DFT results

compound  space group  case  theory  calculated direct gap Eg,dir [eV]  experimental value
Pb2BiTaO6  Pmm2  -  PBE0@PBE  3.325  -
ordered ZnS0.2Te0.8  R3m  -  r²SCAN  0.963  -
GaBNP  P-6m2  -  HSE06@PBE  1.559  -
GaScBN3  P3m1  -  GGA-PBE  2.328  -
V2O5 (vanadium pentoxide)  C2/c  on the lattice of Nb2O5  HSE  3.576  unstrained V2O5 (Pmmn): smallest direct gap = 2.3 eV (powder, diffuse reflectance)
ordered GaSe0.5S0.5  -  2D sheet, +1% biaxial strain in its plane  GGA-PBEsol  2.176  -
Na2BiPO6  R-3  -  HSE  1.602  -
GeBi2S2Te2  Cm  -  HSE  0.579  -
bromargyrite (silver bromide)  -  -  HSE03  3.559  AgBr (phase not stated): smallest direct gap = 4.44 eV (4.2 K, exciton peak plus binding energy, optical absorption)
CuTaS3  Pnma  +1.2% biaxial strain in the (001) plane  PBE0  1.953  unstrained CuTaS3 (Pnma): band gap = 1.24 eV (photoluminescence)
wurtzite lithium bromide  P63mc  -  PBE+D3(BJ)  5.117  LiBr (Fm-3m): band gap = 7.9 eV
SnSiO4  P21/c  -2.4% biaxial strain in the (001) plane  GLLB-SC  4.827  -